MgSc4In2HfO12 [C2]; MACE-MPA-0+D3(BJ) (machine-learned potential); Debye characteristic temperature from elastic data: 312.4 K
Cs3OCl [Pnma], (010) surface, 9.0 Å film; DFT (LDA); E_vac − E_CBM: 0.60 eV
B2 CdGd; DFT-PBEsol; average DOS within approximately ±0.2 eV of the Fermi level: 1.103 states/eV per atom; avg. Fermi velocity vF: 2.974 10⁵ m/s; near-EF spin polarization: 8.96 %; largest local magnetic moment (spin contribution): 7.192 μ_B
Ti2AgZn [P4/mmm]; DFT-PBEsol; formation energy per atom: -0.08 eV per atom
(11-20) MgN2Si surface [R-3m], film 8.5 angstroms in thickness; r2SCAN+rVV10; E_vac − E_CBM: 1.98 eV
HfSSe5Sn2 [Cm], ultrathin sheet, 1 layer thick; DFT (LDA); E_vac − E_VBM: 6.04 eV
BaI2 [P-62m], Se_I center (4-fold site), 16.7% Se substitution; DFT-r2SCAN; M_tot per cell: 1 μ_B; largest local magnetic moment (spin contribution): 0.377 μ_B
Co2HfSi2 [I4/mmm], (100) surface, 5.5 Å film; DFT-PBE; average DOS within approximately ±0.2 eV of the Fermi level: 0.997 states/eV per atom
SiC [Cm], Sb substituting for Si (site 4 of 6), 8.33% Sb; DFT-PBEsol; lattice parameter a: 16.28 Å; cell length b: 3.110 Å; lattice parameter c: 5.506 Å; average nearest-neighbor distance at the 2-coordinate dopant site: 2.108 Å; lattice volume change on a per-atom basis: 3.129 %
InS [C2/m], sheet, 3 layers; PBE+D3(BJ); cleavage energy: 0.57 J m⁻²
BiSb3Se3Te3 [Pm], ultrathin sheet, 1 layer thick; DFT (LDA) (remark: doubtful: it includes the strain energy of another functional's geometry); formation energy per atom: -0.18 eV per atom
ordered Si0.5Sn0.5 [R3m], Bi_Sn center (site 4 of 5), 20% Bi substitution; PBE+D3(BJ) (remark: doubtful); average DOS within approximately ±0.4 eV of the Fermi level: 0.325 states/eV per atom
(110) B4CoMn surface [Pmm2], film 9.4 angstroms in thickness; DFT-PBE (remark: doubtful: it includes the strain energy of another functional's geometry); surface formation energy: 2.33 J m⁻²
Ni2Pd3PtSi3 [Amm2]; PET-OMat-S (machine-learned potential); incompressibility: 180 GPa
(0001) GaInO3 surface [R-3], film 4.8 angstroms in thickness; PBE0@PBE; calculated Eg (direct): 3.550 eV; vs measured: bulk GaInO3 (β-Ga2O3 type, C2/m): band gap = 3.3 eV (approximate)
HfN6Zr5 [P2/m]; DFT-PBE; average DOS within approximately ±0.4 eV of the Fermi level: 0.315 states/eV per atom
GaLuO3 [R3c]; DFT-r2SCAN (remark: doubtful: it includes the strain energy of another functional's geometry); formation energy per atom: -2.91 eV per atom
Ga5AlAs3Sb3 [R3], Pb substituting for Ga (site 3 of 3), 1 in 10; DFT-PBEsol (remark: doubtful); average DOS within approximately ±0.4 eV of the Fermi level: 0.168 states/eV per atom
PdPtSe2Te2 [Pm], neutral Te_Pd center, vs. pure elements, 24 atoms/cell; DFT (LDA) (remark: doubtful: it includes the strain energy of another functional's geometry); formation enthalpy: 0.85 eV
(111) antifluorite BBe2 surface [Fm-3m], film 7.9 angstroms in thickness; RPBE; calculated band gap Eg: 0.00 eV
wurtzite CdSe [P63mc], (11-20) surface, 8.6 Å film; DFT-r2SCAN; E_vac − E_CBM: 4.14 eV; vs measured: CdSe (wurtzite, P63mc): electron affinity = 4.95 eV (300 K)
VFeBi [F-43m], W substituting for V, 1 in 8; vdW-DF-cx (remark: doubtful: the moment doesn't fit the electron count, so bands are partly filled on this k-mesh); M_tot per cell: 0.778 μ_B; largest local magnetic moment (spin contribution): 0.226 μ_B
ZnSiN2 [R3m], (11-20) surface, 6.2 Å film; SevenNet-0 (machine-learned potential); surface formation energy: 1.00 J m⁻²
MoS6W2 [Cm]; SCAN; calculated band gap Eg: 1.10 eV
ordered Cd0.25Hg0.25Zn0.5S [P3m1]; DFT-r2SCAN; electron effective mass m*: 0.15 m_0
ClRe3Se4 [P-1], ultrathin sheet, 2-layer-thick film; HSE06@PBE; calculated band gap Eg: 1.75 eV; vs measured: bulk ClRe3Se4 (P-1): band gap = 1.58 eV (electronic gap, exfoliated multilayer flakes)
HfO2 [Pca21], (100) surface, 10.4 Å film; SCAN; E_vac − E_CBM: 2.95 eV; vs measured: HfO2 (phase not stated): electron affinity = 2.5 eV
GeNi, film, in (001) orientation,, ~9 Å thick, outermost Ge replaced by Si; DFT-PBE; vacuum work function: 4.41 eV
zinc-blende Si0.5Ge0.5; AM05; calculated widest band gap in the vicinity of the Fermi level: 0.540 eV; calculated energy separation between the highest filled and lowest empty states: 0.540 eV; vs measured: Si0.5Ge0.5 (alloy, amorphous): optical gap = 1.45 eV (film, hydrogenated a-Si,Ge:H, about 50 at.% Ge, glow discharge, Tauc plot)
4H-S2Sn [P6_3mc], ultrathin sheet, 4-layer-thick film; DFT (LDA) (remark: doubtful); E_vac − E_VBM: 6.76 eV; vs measured: S2Sn (P-3m1): ionisation energy = 6.44 eV (single crystal, 300 K, slight surface contamination, possible band bending, XPS)
FeSi2 [Fm-3m], (111) surface, 9.3 Å film; RPBE; vacuum work function: 4.75 eV; vs measured: FeSi2 (Cmce): work function = 4.7 eV (film, ultraviolet photoelectron spectroscopy)
AlAuGa4In2Sb8 [Cm]; PET-MAD-S 1.6 (machine-learned potential); formation energy per atom: -0.16 eV per atom